Calculated properties

With PET-MAD-S 1.6+D3(BJ) (machine-learned potential), we obtain for InSc2N3 (space group Immm) an E_f of -1.53 eV/atom.

Calculations on In3AlGa2P6 (space group P31m) (-1% biaxial strain in the (0001) plane) with optB86b-vdW yield a hole effective mass m_h* harmonically averaged over directions of 0.252 m_0.

In experiments on In0.5Ga0.5As (alloy, F-43m), the band gap is 0.72 eV (polycrystal, 300 K, direct, n = 5e16 to 2.5e18 cm-3, photoconductivity). Calculations on CuAu-I ordered In0.5Ga0.5As (+1% uniaxial strain parallel to [110]) with DFT-PBEsol yield a theoretical bandgap energy of 0.00 eV.

With PW91, we obtain for PbHgS2 (space group R3m) a theoretical bandgap energy of 0.76 eV.

With optB88-vdW, we obtain for ordered Hf0.5Ti0.5Te2 (space group P-3m1) a N(E) within ~0.2 eV of E_F of 0.390 states/eV per atom.

With SevenNet-0 (machine-learned potential), we obtain for TaCo6Ge6 (space group P6/mmm) an E_f of -0.24 eV/atom.

Calculations on ordered Cd0.25Zn0.75Te (space group P3m1) (+1% uniaxial strain parallel to [0001]) with PBE+D4 yield a volume of 29.9 Å³ per atom.

Calculations on CdHgI4 (space group C2/m) with DFT (LDA) yield a lowest zone-center optical phonon frequency (negative if imaginary) of 37.00 1/cm.

Calculations on Li5AgCl6 (space group P-3m1) (-4.5% uniaxial strain along [1-100], other dimensions held) with DFT-PBEsol yield a ⟨d_NN⟩ of 2.476 Å, a d_min(Cl–first shell) of 2.455 Å and a maximum distance from Cl to its first-shell neighbors of 2.709 Å.

With HSE06@PBE, we obtain for Al6As2PSb3 (space group Cm) (applied [100]–[010] shear of +1.5%) a theoretical bandgap energy of 1.02 eV.

Calculations on WPt (space group P4/mmm) (-4.5% uniaxial strain parallel to [110]) with optB88-vdW (remark: without LO-TO splitting) yield a highest optical phonon frequency at Γ of 165 1/cm.

With MACE-MPA-0 (machine-learned potential), we obtain for InAg7O4 (space group C2/m) (remark: without LO-TO splitting) a highest optical phonon frequency at Γ of 497 1/cm.

Calculations on an atomically thin sheet of Sb2S3 (in-plane strain: +0.8%, biaxial) with DFT-PBEsol yield a theoretical direct band gap of 1.372 eV.

With DFT-r2SCAN, we obtain for Na2SnMoO6 (space group R-3) (remark: doubtful) a CBM effective mass of 1.13 m_0.

In the lab, unstrained ZnS (sphalerite, F-43m) shows a band gap of 3.54 eV (298 K). Calculations on zinc-blende ZnS (space group F-43m) (applied [001]–[110] shear of +2.4%) with HSE06@PBE yield a theoretical bandgap energy of 3.33 eV.

With PBE+D3(BJ), we obtain for SnMoSe2S2 (space group P3m1) a density of states at the Fermi level of 0.256 states/eV per atom.

As measured, PbSb2O6 (P-31m) has a volume of 14.49 Å³/atom (diffraction). Calculations on PbSb2O6 (space group R3) with SevenNet-l3i5 (machine-learned potential) yield a volume of 15.2 Å³ per atom.

Calculations on Ni2Ge3 (space group P-3m1) with DFT-r2SCAN (remark: doubtful: it relaxed to a cell whose proportions differ from the given one's by over 8%) yield a N(E) within ~0.2 eV of E_F of 0.495 states/eV per atom.

Calculations on BeCd2HgTe4 (space group Pm) (under biaxial strain of +0.75% in the (010) plane) with DFT-PBE yield a hole effective mass m_h* harmonically averaged over directions of 0.137 m_0, a total energy per atom referenced to zero strain of 0.735 meV/atom and an average in-plane normal stress (+ tensile, − compressive) of 0.543 GPa.

Calculations on WMo3S6Se2 (space group Cm) (under biaxial strain of +4.5% in the (100) plane) with PBE+D3(BJ) yield a volume of 19.3 Å³ per atom.

Calculations on SnSi3O8 (space group Cmmm) (+2.4% uniaxial strain along [100]) with PET-MAD-S 1.6 (machine-learned potential) yield a total energy per atom referenced to zero strain of 7.146 meV/atom and a σ (uniaxial, tension positive) of 10.53 GPa.

Calculations on an atomically thin sheet of GaSe (uniaxial ΔL/L_0 = -1.5% along the in-plane direction orthogonal to a shortest lattice vector) with DFT-PBE yield an E_vac − E_CBM of 3.89 eV.

Calculations on RhIr3O8 (space group Cmmm) (under biaxial strain of +2% in the (001) plane) with DFT (LDA) yield a unit cell dimension a of 6.409 Å, a b lattice parameter of 6.426 Å, a c-axis length of 6.175 Å, a density ρ of 10.55 g/cm³, a ⟨d_NN⟩ of 1.965 Å and a d_min(O–first shell) of 1.959 Å.

With DFT-PBEsol, we obtain for In2GaTlSb4 (space group Pm) an average distance from the Tl site to its 4 nearest neighbors of 2.856 Å.